Simulation summary

CuTi4AlSe8 in F-43m | PBE | volume 22 Å³ per atom
hexagonal HfNbP<sub>2</sub> in P-6m2 | MACE-MPA-0 (machine-learned potential) | volume 17 Å³ per atom
rhombohedral Ba<sub>2</sub>LaRuSe<sub>6</sub> in R-3, under 1.5 GPa | PBE | volume 29 Å³ per atom
rhombohedral GaAlO<sub>3</sub> in R3m | RPBE | volume 10 Å³ per atom
hexagonal NbMoS<sub>4</sub> in P-6m2, ε_[11-20] = +1.5%, uniaxial | PBE+D3(BJ) | volume 18 Å³ per atom
HfO2 in Pbcn | revPBE | volume 13 Å³ per atom; vs observed: HfO2 (P21/c): volume 11.53 Å³/atom (diffraction)
hexagonal ordered WS<sub>1.5</sub>Se<sub>0.5</sub> in P-6m2, P-6m2 configuration, 20% heteroatomic pairs | PBE+D3(BJ) | volume 18 Å³ per atom
orthorhombic tin monoxide in Pmn2<sub>1</sub> | r²SCAN+D3(BJ) | volume 19 Å³ per atom; vs observed: SnO (P4/nmm): volume 17.48 Å³/atom (diffraction)